{"formula": "Heusler Ni2MnSn", "sg": "Fm-3m", "case": "-1.6% biaxial strain in the (111) plane", "xc": "DFT-PBEsol", "density of states N(E) averaged over approximately E_F ± 0.2 eV [states/eV per atom]": 0.654, "mean Fermi speed [10⁵ m/s]": 4.325, "near-E_F spin polarization [%]": -28.77, "largest local spin magnetic moment μ_spin [μ_B]": 3.314, "E_strained − E_unstrained [meV atom⁻¹]": 7.090, "mean in-plane stress (negative in compression) [GPa]": -5.284}
{"formula": "Fe₅Pd", "sg": "P-3m1, No. 164", "xc": "DFT-PBEsol", "remark": "not the ground state", "magnetization M [μB/atom]": 2.22}
{"formula": "cubic lead hafnate", "xc": "GLLB-SC", "computed bandgap energy [eV]": 4.67, "lab value": "PbHfO3 (perovskite, Pbam): band gap = 3.4 eV (optical measurement)"}
{"formula": "GeSiN₂O", "sg": "Cm, No. 8", "case": "under uniaxial strain of -3% in the [100] direction", "xc": "HSE06@PBE", "computed lowest direct bandgap [eV]": 4.972}
{"formula": "cinnabar-type mercuric oxide", "xc": "MACE-MPA-0+D3(BJ) (machine-learned potential)", "remark": "without LO-TO splitting", "maximum zone-center phonon frequency (no LO-TO splitting) [1/cm]": 553}
{"formula": "Pb2HfTiO6", "sg": "R3m", "xc": "GW (G₀W₀@PBE)", "computed bandgap energy [eV]": 3.84}
{"formula": "MgHg₂SeTe₂", "sg": "P3m1, No. 156", "xc": "revPBE+D3", "lowest optical phonon frequency at Γ (imaginary shown as negative) [1/cm]": 12.59}
{"formula": "Ba₂CdGe₂O₇", "sg": "P-42₁m, No. 113", "case": "constrained to the Ba₂ZnGe₂O₇ lattice", "xc": "DFT-r2SCAN", "mean nearest-neighbor separation [Å]": 1.928, "mean bond length between the Cd site and its 4 nearest neighbours [Å]": 2.133}
{"formula": "ZnMgFeH6", "sg": "F-43m", "xc": "MACE-MPA-0+D3(BJ) (machine-learned potential)", "lowest optical phonon frequency at Γ (imaginary shown as negative) [1/cm]": 101.4}
{"formula": "lacunar spinel Mo₄AlS₈", "sg": "F-43m, No. 216", "xc": "WC", "remark": "doubtful: the smearing may have much effect on the result", "largest local spin magnetic moment μ_spin [μ_B]": 0.000}
{"formula": "CaGa2", "sg": "P63/mmc", "xc": "DFT-r2SCAN", "a [Å]": 4.443, "c-axis lattice parameter [Å]": 7.366, "crystal density [g/cm³]": 4.735, "mean nearest-neighbor separation [Å]": 2.757, "shortest Ga–neighbor distance in the first coordination shell [Å]": 2.644, "longest center-to-vertex distance in the Ga coordination polyhedron [Å]": 3.354, "lab value": "a = 4.471, c = 7.392 Å (Guinier powder XRD)"}
{"formula": "wurtzite ZnO", "sg": "P63mc", "case": "+1.5% shear strain between [11-20] and [0001]", "xc": "PBEsol+D3(BJ)", "computed bandgap energy [eV]": 0.66, "lab value": "unstrained ZnO (wurtzite, P63mc): band gap = 3.44 eV (direct, low temperature)"}
{"formula": "AuSnTeSe", "sg": "R3m, No. 160", "xc": "PBE+D3(BJ)", "density of states N(E) averaged over approximately E_F ± 0.2 eV [states/eV per atom]": 0.433, "mean Fermi speed [10⁵ m/s]": 7.732}
{"formula": "Pd₃Sn", "sg": "P-6m2, No. 187", "xc": "DFT (LDA)", "mean Fermi speed [10⁵ m/s]": 3.918}
{"formula": "NbN", "sg": "Fm-3m", "xc": "DFT (LDA)", "density of states N(E) averaged over approximately E_F ± 0.2 eV [states/eV per atom]": 0.459, "mean Fermi speed [10⁵ m/s]": 8.832}
{"formula": "GeTiO₄", "sg": "P312, No. 149", "case": "under biaxial strain of -1% in the (0001) plane", "xc": "SevenNet-l3i5 (machine-learned potential)", "mean atomic volume [Å³ per atom]": 22.0}
{"formula": "Cd₃ZnS₄", "sg": "P-43m, No. 215", "case": "under biaxial strain of +1% in the (001) plane", "xc": "DFT-r2SCAN", "remark": "without LO-TO splitting", "maximum zone-center phonon frequency (no LO-TO splitting) [1/cm]": 297}
{"formula": "Sn₂LaTaO₆", "sg": "C2/m, No. 12", "xc": "DFT-PBEsol", "harmonic mean of the directional hole effective masses [m_e]": 0.969}
{"formula": "Y₂In₃N₅", "sg": "Immm, No. 71", "xc": "WC", "computed lowest direct bandgap [eV]": 0.315}
{"formula": "rock-salt sodium bromide", "xc": "PBE0@PBE", "computed bandgap energy [eV]": 6.11, "lab value": "band gap = 7.5 eV (NaCl structure)"}
{"formula": "CuAu-ordered AlGaAs₂", "sg": "P-4m2, No. 115", "case": "under biaxial strain of -1.5% in the (110) plane", "xc": "DFT-PBE", "mean atomic volume [Å³ per atom]": 23.3}
{"formula": "Sr2RuO2S2", "sg": "Imm2", "xc": "DFT-r2SCAN", "density of states N(E) averaged over approximately E_F ± 0.2 eV [states/eV per atom]": 0.427}
{"formula": "Cs₂LiGaCl₆", "sg": "Fm-3m, No. 225", "case": "4 GPa", "xc": "DFT-PBEsol", "mean atomic volume [Å³ per atom]": 22.5}
{"formula": "CaBaHf₂O₆", "sg": "P4/mmm, No. 123", "xc": "DFT-PBE", "m_e* [m_e]": 0.49}
{"formula": "hexagonal Ni₂In", "case": "8 GPa", "xc": "DFT-r2SCAN", "ΔV/V [%]": -4.497}
{"formula": "ZrNb5N6", "sg": "R32", "case": "at 3 GPa", "xc": "DFT-PBE", "mean atomic volume [Å³ per atom]": 10.9}
{"formula": "InGaAl₄N₆", "sg": "P3m1, No. 156", "case": "under biaxial strain of +0.75% in the (0001) plane", "xc": "DFT-PBEsol", "m_e* [m_e]": 0.28}
{"formula": "LaAsP₂", "sg": "C2/m, No. 12", "case": "under biaxial strain of -3% in the (010) plane", "xc": "DFT-PBE", "computed bandgap energy [eV]": 0.00}
{"formula": "MoSSe", "sg": "P6₃mc, No. 186", "case": "under biaxial strain of +1.6% in the (0001) plane", "xc": "GFN1-xTB (tight binding)", "remark": "doubtful: it relaxed to a cell whose proportions differ from the given one's by over 8%", "computed lowest direct bandgap [eV]": 1.115}
{"formula": "Ti2VWMn4", "sg": "R-3m", "xc": "PET-OMat-S (machine-learned potential)", "lowest optical phonon frequency at Γ (imaginary shown as negative) [1/cm]": 159.3}
{"formula": "InGaTe2", "sg": "R3m", "xc": "PET-OMAD-S+D3(BJ) (machine-learned potential)", "remark": "without LO-TO splitting", "maximum zone-center phonon frequency (no LO-TO splitting) [1/cm]": 248}
{"formula": "Sm-type lithium", "xc": "MEAM (force field)", "mean atomic volume [Å³ per atom]": 21.3, "lab value": "volume = 21.06 Å³/atom (20 K, diffraction)"}